First-principles data

ZnAlBO₄ in I4̄, +1.6% isotropic strain within the (001) plane by PET-OMAD-S (machine-learned potential) => atomic volume 10 Å3/atom
LaAsO₄ in I4₁/a, external pressure of 1.5 GPa by r2SCAN => atomic volume 13 Å3/atom
RuGe₂ in C2/m, external pressure of 20 GPa by PBEsol => atomic volume 14 Å3/atom
SrNiF6 in R-3m, at 12 GPa by HSE06 => atomic volume 11 Å3/atom; vs observed: SrNiF6 (R-3m) at ambient pressure: volume 12.02 Å³/atom (diffraction)